First-principles data

When Ag₂S₃ (Fdd2, No. 43) is calculated with r²SCAN, the theoretical bandgap is 1.2 eV.
We ran HSE06 on NiTaCs₂Se₄ (C2/c, No. 15) and found that its theoretical bandgap is 2.4 eV.
When AgYBaSe₃ (Cmcm, No. 63) is calculated with HSE06, the theoretical bandgap is 2.1 eV.
We ran r²SCAN on Y11FeAl20O48 (F222) and found that its theoretical bandgap is 2.0 eV.
When ordered Cd₀.₇₅Zn₀.₂₅S (P4̄3m, No. 215) is calculated with r2SCANh, the theoretical bandgap is 2.3 eV.
Experimentally, Mg2GeO4 (spinel, Fd-3m) has an optical gap of 5.1 eV (film, spectroscopic ellipsometry). We ran GW (G0W0@r2SCAN) on magnesium orthogermanate (Mg₂GeO₄) (Fd3̄m, No. 227) (start: r²SCAN) and found that its theoretical bandgap is 6.6 eV.
When VSe₅ (Cmcm, No. 63) is calculated with r2SCAN+rVV10, the theoretical bandgap is 0.0 eV.
We ran r²SCAN on Al₂CaAs₂ (R3̄m, No. 166) and found that its theoretical bandgap is 0.5 eV.
We ran HSE06 on LaBiO4 (C2/c) and found that its theoretical bandgap is 2.5 eV.
We ran TASK on La2ZrO5 (Pnma) and found that its theoretical bandgap is 5.8 eV.
Experiment gives ZrGeTe4 (Cmc21) an optical gap of 0.5 eV (roughly, an indirect gap, at room temperature, from a Tauc plot, on bulk flakes). When ZrGeTe4 (Cmc21) is calculated with HSE06+D3, the theoretical bandgap is 0.6 eV.
When Rh₄FeSi₂ (R3̄m, No. 166) is calculated with r²SCAN, the theoretical bandgap is 0.0 eV.